Simulation summary

copper aluminum sulfide (R3m) by DFT (PBE) -> computed bandgap energy 0.00 eV [observed: CuAlS2 (chalcopyrite, I-42d): band gap 3.49 eV (direct)]
HgCdBr4 (C2/m) by PBE+D3(BJ) -> electron band mass 0.29 mₑ
PdAgKBr4 (Pmmm) by PBE0@PBE -> computed bandgap energy 2.84 eV
GaInN2 (P-4m2), -3% biaxial strain in the (001) plane by GFN1-xTB (tight binding) -> average volume per atom 14.5 Å³ per atom
wurtzite aluminum antimonide, started as Cmc21 by DFT (PBE) -> total energy with respect to the NaCl-type structure -207.2 meV per atom
WSTe, 2D sheet, +0.5% biaxial strain in its plane by DFT (r2SCAN) -> strain-induced change in total energy 0.582 meV per atom, average in-plane stress σ_2D (+ tensile, − compressive) 0.716 N/m
NbTiGe2 (Cmmm), at 5 GPa by DFT (r2SCAN) -> lattice parameter a 3.615 angstrom, lattice constant b 4.658 angstrom, cell length c 7.530 angstrom, calculated density 7.491 g/cc, mean nearest-neighbour (NN) spacing 2.590 angstrom
WSnCu2O6 (R-3) by PET-MAD-S 1.6 (machine-learned potential) (remark: without LO-TO splitting) -> ω_max(Γ) 772 cm⁻¹
SnZnHf4 (C2/m), +3% biaxial strain in the (001) plane, other dimensions held by DFT (PBEsol) -> computed bandgap energy 0.00 eV
Ni4ZrSrP4 (C2/m), at 6 GPa by DFT (r2SCAN) -> computed bandgap energy 0.00 eV
selenium (P3121), +1% biaxial strain in the (0001) plane by vdW-DF2 -> strain-induced change in total energy 0.430 meV per atom, average in-plane normal stress (+ tensile, − compressive) 0.222 GPa
SnSi3O8 (C2/m), Cm order by rigid-ion Morse (force field) -> average volume per atom 9.2 Å³ per atom
AlGaN2 (Pm), -1.2% biaxial strain in the (010) plane by DFT (PBEsol) -> strain-induced change in total energy 3.965 meV per atom, average in-plane normal stress (+ tensile, − compressive) -4.732 GPa
NiMo (P-6m2) by DFT (r2SCAN) -> DOS within ~0.2 eV of E_F 0.931 states/eV per atom, ⟨v_F⟩ 4.538 10⁵ m/s
BePbAs2 (R3m), -3.6% uniaxial strain along [11-20] by PET-OMAD-S (machine-learned potential) -> strain-induced change in total energy 7.778 meV per atom, applied uniaxial stress (σ > 0 for tension) -2.993 GPa
WNbS3Te (P3m1), on the lattice of NbVS3Te by PBE+D3(BJ) -> DOS within ~0.2 eV of E_F 0.468 states/eV per atom
vanadium dioxide (Fm-3m) by AM05 (remark: doubtful: it includes the strain energy of another functional's geometry) -> energy per atom referenced to the C2/m structure 332.7 meV per atom
Mg2SSe (P3m1) by DFT (PBE) -> lowest ω_opt(Γ) (< 0 if imaginary) 45.25 cm⁻¹, average high-frequency dielectric constant 4.345, directionally averaged long-wavelength refractive index 2.084, birefringence Δn (n_e − n_o) 0.008
Zr2TiSiO8 (Cmmm) by rigid-ion Morse (force field) -> average volume per atom 11.0 Å³ per atom
Zn4Se3Te (Cm) by DFT (PBE) -> orientationally averaged effective hole mass (harmonic average) 0.200 mₑ
molybdenum disulphide, 2D sheet by HSE06@PBE -> electron affinity χ 3.93 eV
TiNiGeSi (Pm) by DFT (PBEsol) -> DOS within ~0.2 eV of E_F 0.608 states/eV per atom
Cd2SrSb2 (P-3m1) by DFT (r2SCAN) -> computed minimum direct band gap 0.368 eV
Al2GaSc2N5 (C2/m), on the lattice of Sc2InAl2N5 by PW91 -> computed bandgap energy 1.14 eV
18R-zinc sulphide (R3m) by DFT-LDA -> electron band mass 0.17 mₑ [observed: ZnS (phase not stated): electron mass 0.28 m_e (at Γ)]
ZrTiGe2 (P2/m) by optB86b-vdW -> DOS within ~0.2 eV of E_F 0.489 states/eV per atom, ⟨v_F⟩ 3.537 10⁵ m/s
InCuSc2O4 (P-6m2) by DFT (r2SCAN) -> lowest ω_opt(Γ) (< 0 if imaginary) 47.94 cm⁻¹
ZrHfSi2O8 (I-4m2) by RPBE+U -> computed bandgap energy 4.61 eV
Nb3Ta3CN2 (P3m1), -0.75% biaxial strain in the (0001) plane by DFT-LDA -> DOS within ~0.2 eV of E_F 0.377 states/eV per atom
beta-Si3N4 (P63/m), -3% uniaxial strain along [1-100], other dimensions held by DFT (r2SCAN) (remark: without LO-TO splitting) -> ω_max(Γ) 1104 cm⁻¹ [observed: unstrained Si3N4 (P63/m): highest zone-centre phonon 1047 cm⁻¹ (Raman)]
GeWO5 (I4mm) by DFT (PBEsol) -> electron band mass 1.10 mₑ
MgSn3O4 (P4mm) by rVV10 -> average volume per atom 18.3 Å³ per atom